hafnium silicon telluride (HfSiTe), 2D sheet, strained +0.5% along both in-plane axes by BLYP -> work function φ 4.47 eV
tungsten(IV) sulfide (WS2), 2D sheet, in-plane uniaxial ε = +2%, ⊥ shortest lattice translation by r2SCAN meta-GGA -> EA 4.16 eV
trigonal ordered Si1.5Sn0.5C [#156], biaxially strained by -2.4% in the (0001) plane by DFT (PBE) -> cell parameter a 3.428 Å, length of lattice vector c 9.109 Å, density 4.067 g/cc, average distance from each atom to its closest neighbor 1.980 Å, minimum distance from Sn to its nearest neighbors 2.172 Å, maximum first-shell Sn–neighbour separation r_max 2.172 Å
rhombohedral ordered Sc0.5Ga0.5N [#166], biaxially strained by -0.5% in the (0001) plane by DFT (PBE) -> out-of-plane strain ε_⊥ for the (0001) orientation 0.222 %
rhombohedral ordered Mg0.5Zn0.5O [#160] by DFT (PBEsol) -> density 4.259 g/cc, average distance from each atom to its closest neighbor 1.970 Å, cell parameter a 3.235 Å, length of lattice vector c 15.71 Å, ⟨d_NN⟩ (O site, 4-fold coordination) 1.975 Å
Ba2TiTaO6 [P4/mmm], +2.4% uniaxial strain along [001] by DFT (PBE) -> DOS within ~0.2 eV of E_F 0.244 states/eV per atom
cubic lead(II) titanate [#221] by DFT (PBE) -> formation energy from the elements -2.27 eV atom⁻¹; vs observed: PbTiO3 (distorted CaTiO3 type, P4mm): formation enthalpy = -286.5 kcal/mol (298 K)
monoclinic gallium scandium aluminum nitride (Ga4ScAlN6) [#8] by r2SCAN+D3(BJ)-ATM -> V/N 11.6 A^3/atom
tetragonal cadmium manganese oxide (Cd2Mn3O5) [#139] by DFT (PBEsol) -> V/N 11.8 A^3/atom
tetragonal manganese palladium antimonide (MnPd2Sb) [#123], ferromagnetic (001) sheets with alternating magnetization by DFT (PBE) -> DOS within ~0.4 eV of E_F 0.499 states/eV per atom, largest single-site spin moment (m_max) 3.807 μ_B, energy referenced to the solution from a ferromagnetic initial guess -153.4 meV per Mn atom; vs observed: MnPd2Sb (Fm-3m): ordered moment = 4.4 μB (for Mn, magnetic and neutron diffraction study)
monoclinic In3PAsSb [#8], biaxially strained by +0.75% in the (001) plane by DFT (PBE) -> maximum first-shell As–neighbour separation r_max 2.702 Å, out-of-plane strain ε_⊥ for the (001) orientation -0.647 %
cubic tungstia (WO3) [#221], -0.8% axial strain in the [001] direction by DFT (PBEsol) -> E_strained − E_unstrained 1.978 meV/atom, uniaxial tensile stress (negative in compression) -5.388 GPa
rhombohedral ordered InP0.5Sb0.5 [#160], with the lattice vectors of In2PAs by DFT (PBEsol) -> calculated band gap E_g 0.00 eV
cubic Gd-Ni-Ga compound Gd4NiGa [#216] by PBE+U -> largest single-site spin moment (m_max) 7.070 μ_B
spinel cadmium indium oxide [#227] by DFT-LDA -> V/N 13.7 A^3/atom; vs observed: volume = 13.75 Å³/atom (diffraction)
Se [P3121] by HSE06+D3(BJ) -> calculated minimum vertical band gap 1.188 eV; vs observed: smallest direct gap = 1.95 eV (at an unstated temperature)